formula; space group; system; experimental value; functional; result
CsCl-type ScRu; -; -; volume 16.43 Å³/atom (diffraction); RPBE; mean atomic volume 16.9 Å^3/atom
CuF₂; -; nanosheet; -; r2SCAN; calculated energy band gap 1.58 eV
Ga2AlN3; P63mc; -; -; PBE; mean atomic volume 11.4 Å^3/atom
monoclinic AgInSn; Cm; -; -; PBEsol; mean atomic volume 24.3 Å^3/atom